First-principles data

PET-OMAD-S (machine-learned potential) gives Sc2W2C3 (space group C2/m) a lowest optical phonon frequency at Γ (imaginary shown as negative) of 124.0 cm^-1.
DFT-HSE06 gives GaAl2As2Sb (space group P1) a calculated width of the largest electronic gap close to E_F of 0.817 eV and a calculated E_LUMO − E_HOMO of 0.817 eV.
DFT-PBEsol gives Sn2Ge6Se6TeS (space group Imm2) a maximum phonon frequency at Γ (simulation cell) of 216.0 cm^-1.
DFT-HSE06 gives an Y atom occupying a La lattice site (Y_{La}) (next to 4 Ag and 8 Si) in La2AgSi3 (space group Fmmm) (on 1 of 8 sublattice sites) a density of states N(E) averaged over approximately E_F ± 0.4 eV of 0.296 states/eV per atom.
DFT (LDA) gives a Ga atom occupying a Hg lattice site (Ga_{Hg}) in AgHg2AlSe4 (space group I-42m) (on 1 of 8 sublattice sites) a calculated E_LUMO − E_HOMO of 0.000 eV.
DFT-HSE06 gives a Si atom occupying a Ga lattice site (Si_{Ga}) in GaAl2BAs4 (space group R3m) (on 1 of 4 sublattice sites) (remark: doubtful: it includes the strain energy of another functional's geometry) a substitutional energy of 1.67 eV.
DFT-PBEsol gives Co2Pd5Ni5 (space group C2/m) an a-axis lattice constant of 11.12 Å, a cell length b of 3.609 Å and a c of 8.245 Å.
HISS predicts that a neutral Ag vacancy in Sr5Pd2Ag (space group Fmmm) (32-atom cell) has a density of states N(E) averaged over approximately E_F ± 0.4 eV of 0.510 states/eV per atom.
AFQMC gives CsLiSeO4 (space group F-43m) a cohesion energy of 3.898 eV/atom.
DFT-HSE06 predicts that a two-dimensional (2D) nanosheet of TlCrO2Cl2 (space group Pmm2) (2L) has a total magnetic moment per atom of 0.50 μB per atom.
DFT-r2SCAN predicts that Fe2AlB2 (space group P4/mbm) has a ΔH_f of -0.30 eV/atom.
DFT (LDA) gives the (11-20) surface of ScCuOS (space group R-3m) (5.4 Å film) a calculated band gap E_g of 0.81 eV.
TM gives MnP-type PdSi a density of states N(E) averaged over approximately E_F ± 0.4 eV of 0.285 states/eV per atom.
MEAM (force field) predicts that η-TiNi3 has a mean atomic volume of 12.0 Å3/atom. Experimentally, TiNi3 (P63/mmc) has a volume of 11.67 Å³/atom (diffraction).
rVV10 predicts that a two-dimensional (2D) nanosheet of Li2TeI6 (space group R-3) (1-layer-thick film) has a valence band maximum below the vacuum level of 6.46 eV.
MS-PBEl predicts that a Sb atom occupying a Sn lattice site (Sb_{Sn}) (site 2 of 2) in CaPd12Sn3 (space group P4/mmm) (on 1 of 6 sublattice sites) has a density of states N(E) averaged over approximately E_F ± 0.4 eV of 0.512 states/eV per atom.